Simulation summary

Fe5Co3PtNi (P4mm, No. 99) | HSEsol | theoretical band gap E_g 0.00 eV
NaAuPbTe2 (P-1, No. 2), neutral Va_Na, 30-atom cell | r2SCAN | average outward displacement of the defect's nearest neighbors -0.022 angstrom | maximum displacement of a host atom from its unrelaxed position 0.179 angstrom
SO3 (P21/c, No. 14), Nb_S, 1 in 8 | GW (G0W0 from r2SCAN) (remark: doubtful) | theoretical widest band gap in the vicinity of the Fermi level 4.367 eV
Ba2HgO2Br2 (C2/m), (010) surface, 4.2 Å film | HISS+SOC | theoretical band gap E_g 5.44 eV
Al3As2Sb (Pmn21, No. 31), (010) surface plane, 12.4 Å film | r2SCAN+rVV10 | IP 5.30 eV
Ni2AuGa (Pmma) | HSEsol | theoretical band gap E_g 0.00 eV
RhNi (I41/amd, No. 141), neutral Va_Rh, 36-atom cell, Rh-rich | r2SCAN+SOC (remark: doubtful: it includes the strain energy of another functional's geometry) | ΔE_f 1.85 eV
L12 PtNi3 (Pm-3m, No. 221), (311) surface plane, 6.5 Å film | r2SCAN | near-Fermi-level density of states (DOS, window half-width ≈ 0.2 eV) 0.956 states/eV per atom | spin polarisation in the vicinity of the Fermi level -70.22 % | max. atomic spin moment m_s 1.007 μB
TiPt2Al (P4/mmm), (110) surface, 6.0 Å film | r2SCAN+SOC | theoretical band gap E_g 0.00 eV
KTlAu2Te2 (P-3m1) | r2SCAN | near-Fermi-level density of states (DOS, window half-width ≈ 0.2 eV) 0.038 states/eV per atom
Rb2BaSn2Se4 (C2/m, No. 12) | WC | theoretical widest band gap in the vicinity of the Fermi level 0.727 eV | theoretical E_gap (HOMO-LUMO) 0.727 eV
KLuW2O8 (C2/c, No. 15) | r2SCAN | theoretical widest band gap in the vicinity of the Fermi level 3.981 eV | theoretical E_gap (HOMO-LUMO) 3.981 eV
BaLaSi2 (Cmcm, No. 63), (100) surface plane, 4.6 Å film | r2SCAN | work function φ 2.83 eV
Rh4Cu5 (I4/mmm, No. 139), neutral Cu_Rh, 27-atom cell, Rh-rich | PBEsol | ΔE_f -0.20 eV
In3N2P (Imm2, No. 44), (100) surface plane, 7.4 Å film | BEEF-vdW | electron affinity χ 4.68 eV
LiCu3ZrSe4 (P-43m, No. 215) | PBEsol (remark: doubtful) | harmonic mean of the directional hole effective masses 0.611 mₑ
RuCu2Al6 (P-3m1) | optB88-vdW (remark: doubtful: it includes the strain energy of another functional's geometry) | enthalpy of formation -0.28 eV per atom
ScAl2Si2 (P-3m1), (11-20) surface, 10.3 Å film | r2SCAN | near-Fermi-level density of states (DOS, window half-width ≈ 0.2 eV) 0.344 states/eV per atom
HfVGe (P4/nmm, No. 129), (100) surface plane, 7.3 Å film | PET-MAD-S 1.6 (machine-learned potential) | γ_surf 2.50 J/m^2
HfZrCTe (P63mc, No. 186), neutral Va_Te, 32-atom cell | optB88-vdW | near-Fermi-level density of states (DOS, window half-width ≈ 0.4 eV) 0.335 states/eV per atom
NbWMo4 (Cmm2, No. 35) | r2SCAN | volume 16.0 Å³/atom
Mo3Ge2Si4 (I4/mmm), Bi substituting for Ge, 10% Bi | r2SCAN | near-Fermi-level density of states (DOS, window half-width ≈ 0.4 eV) 0.152 states/eV per atom
VRuFePt (Pmmm) | BEEF-vdW (remark: doubtful) | near-Fermi-level density of states (DOS, window half-width ≈ 0.4 eV) 0.946 states/eV per atom | spin polarisation in the vicinity of the Fermi level -23.36 % | max. atomic spin moment m_s 2.476 μB
beta-MgMoO4 | PBEsol | onset energy of strong light absorption (abs. coeff. 10/μm) 4.040 eV | R(589 nm) 14.05 % | refractive index at 589 nm 2.199 | extinction coefficient at 589 nm 0.000 | refractive index at 193 nm 2.196 | extinction coefficient at 193 nm 0.906 [experiment: refractive index = 1.83 (powder, at 589 nm, middle principal value, grain immersion in white light)]
MnPt2Al4 (R-3m, No. 166), (10-11) surface plane, 10.8 Å film | r2SCAN | near-Fermi-level density of states (DOS, window half-width ≈ 0.2 eV) 0.416 states/eV per atom | spin polarisation in the vicinity of the Fermi level -16.45 % | max. atomic spin moment m_s 3.728 μB
U2Ru2Sn (P4/mbm, No. 127), Zn_Sn, 1 in 6 | PET-OMat-S (machine-learned potential) | energy of substitution 0.65 eV
Au3Zn (P-6m2), (11-20) surface, 8.7 Å film | SevenNet-0 (machine-learned potential) | γ_surf 0.71 J/m^2
MgAl2 (Fddd, No. 70), Zn_Al (next to 8 Al and 4 Mg), 1 in 16 | PBEsol | near-Fermi-level density of states (DOS, window half-width ≈ 0.4 eV) 0.415 states/eV per atom
L12 TaIr3 (Pm-3m), (311) surface, 7.0 Å film | MS-PBEl | work function φ 4.64 eV
Hg3Zn5S6Se2 (P3m1, No. 156) | r2SCAN | lattice parameter a 3.957 angstrom | c-axis length 26.62 angstrom
CdHfO3 (R-3) | PBEsol | volume 13.0 Å³/atom
Co2V2O7 (C2/m, No. 12), (110) surface plane, 9.8 Å film | PBEsol | work function φ 5.63 eV